BaMgBiH in P3m1, no. 156 was studied in HISS, where its computed E<sub>gap</sub> equals 2.33 eV.

Within r2SCAN meta-GGA, the (110) surface of Nb5Mo4Al in P4/mmm (6.9 Å film) is found to have a near-Fermi-level density of states (DOS, window half-width ≈ 0.2 eV) of 0.957 states/eV per atom.

A neutral vacant silver site (13-fold site) in Ca<sub>2</sub>ScAg<sub>3</sub> in P4/mmm, no. 123 (pure-element reservoirs, 24-atom supercell) was studied in r2SCAN meta-GGA, where its ΔE<sub>f</sub> equals 1.29 eV.

Within HSE06 hybrid DFT, a hydrogen atom occupying an oxygen lattice site (3-fold site) in magnesium orthovanadate in R-3m, no. 166 (substitution level 1/32) is found to have a computed maximum bandgap in the neighbourhood of the Fermi energy of 3.046 eV, a computed electronic gap between occupied and empty levels of 3.046 eV, a total spin moment per cell of 1 Bohr magnetons and a highest spin moment of any atom of 0.775 Bohr magnetons. As measured, undoped Mg3V2O8 (Cmce) has an optical gap of 3.85 eV (fundamental absorption boundary, optical absorption).

Within r2SCAN meta-GGA, Mg<sub>2</sub>RhAl<sub>3</sub> in R-3m, no. 166 is found to have an E<sub>f</sub> of -0.46 eV/atom.

Within DFT (PBEsol), PdSeI2 in P-1 is found to have a lowest q = 0 optical phonon frequency ν<sub>opt</sub> (minus sign if imaginary) of 46.95 cm^-1.

Within GAM, W substituting for Bi in Cu3BiSe4 in I-42m (1 in 4) is found to have a near-Fermi-level density of states (DOS, window half-width ≈ 0.4 eV) of 0.481 states/eV per atom.

A neutral vacant arsenic site (site 3 of 6) in In<sub>5</sub>AlAs<sub>6</sub> in Pm, no. 6 (pure-element reservoirs, 24-atom supercell) was studied in HSE06 hybrid DFT (remark: doubtful: it includes the strain energy of another functional's geometry), where its ΔE<sub>f</sub> equals 2.86 eV.

Within DFT (PBEsol), a hafnium atom occupying a niobium lattice site (site 1 of 2) in monoclinic Nb<sub>6</sub>C<sub>5</sub> in C2/m, no. 12 (substitution level 1/18) is found to have an energy of substitution of -0.72 eV.

Within HSE06 hybrid DFT, Sn<sub>2</sub>Ge<sub>7</sub>C<sub>3</sub> in Cm, no. 8 is found to have a near-Fermi-level density of states (DOS, window half-width ≈ 0.4 eV) of 0.030 states/eV per atom.

Within HSE06 hybrid DFT, a neutral Li interstitial in Sr4P2ClBr in P2/m (32-atom cell, from the pure elements) (remark: doubtful: it includes the strain energy of another functional's geometry) is found to have a ΔE<sub>f</sub> of 1.15 eV.

Within HSE06 hybrid DFT, a neutral Se vacancy (site 1 of 2) in CsRhSe2 in R3m (28-atom cell, from the pure elements) (remark: doubtful: it includes the strain energy of another functional's geometry) is found to have a ΔE<sub>f</sub> of 3.02 eV.

Within HSE06+D3(BJ), HfSe2 in C2/m is found to have a computed E<sub>gap</sub> of 0.79 eV. In experiments on HfSe2 (P-3m1), the band gap is 1.0 eV (295 K, scanning tunnelling spectroscopy).

Ti<sub>7</sub>Fe<sub>4</sub>Co<sub>2</sub> in C2/m, no. 12 was studied in r2SCAN meta-GGA (remark: doubtful), where its volume equals 14.0 Å³ per atom.

Cu substituting for Si in SiO2 in P6322 (1 in 12) was studied in DFT (PBEsol), where its energy of substitution equals 10.58 eV.

Within DFT (PBEsol), hexagonal cadmium telluride is found to have a c<sub>44</sub> of 11.83 GPa, a Poisson's ratio (Hill) of 0.351, a polycrystalline P-wave velocity of 3.223 km s⁻¹, a speed of sound (shear waves, polycrystal) of 1.543 km s⁻¹ and a Debye temperature (elastic) of 159.1 K. Experimentally, CdTe (F-43m) has a Debye temperature of 158 K. Experimentally, CdTe (zincblende, F-43m) has a Poisson's ratio of 0.41, a longitudinal speed of sound of 3.35 km/s and a transverse speed of sound of 1.7 km/s (300 K).

Within r2SCAN+D3(BJ), the Ga<sub>2</sub>Al(001) surface in P4/mmm, no. 123 (thickness t = 6.1 Å) is found to have a WF of 4.70 eV.

Co<sub>3</sub>Tl<sub>2</sub>O<sub>8</sub> in C2/m, no. 12 was studied in HSE06 hybrid DFT, where its magnetic moment equals 0.08 μB per atom.

A neutral vacant sulfur site in Hf<sub>3</sub>Sn<sub>2</sub>S<sub>2</sub>Se<sub>8</sub> in P-3m1, no. 164 (pure-element reservoirs, 45-atom supercell) was studied in r2SCAN+D3(BJ)-ATM (remark: doubtful: it includes the strain energy of another functional's geometry), where its ΔE<sub>f</sub> equals 1.69 eV.

Within HISS, an ultrathin sheet of germanium(II) oxide is found to have a computed maximum bandgap in the neighbourhood of the Fermi energy of 4.158 eV and a computed electronic gap between occupied and empty levels of 4.158 eV.

silicon ditelluride in C2/c, no. 15 was studied in PET-OMat-S+D3(BJ) (machine-learned potential), where its B<sub>0</sub> equals 21 GPa.

Within r2SCAN+D3(BJ)-ATM, WZn<sub>6</sub> in Fm-3m, no. 225 (remark: doubtful) is found to have a near-Fermi-level density of states (DOS, window half-width ≈ 0.4 eV) of 0.474 states/eV per atom.

the Pt<sub>4</sub>AgZn<sub>5</sub>(110) surface in P4/mmm, no. 123 (thickness t = 8.0 Å) was studied in r2SCAN+SOC, where its computed E<sub>gap</sub> equals 0.00 eV.

the TiBi<sub>2</sub>(101) surface in I4/mcm, no. 140 (thickness t = 8.9 Å) was studied in r2SCAN meta-GGA, where its near-Fermi-level density of states (DOS, window half-width ≈ 0.2 eV) equals 0.681 states/eV per atom.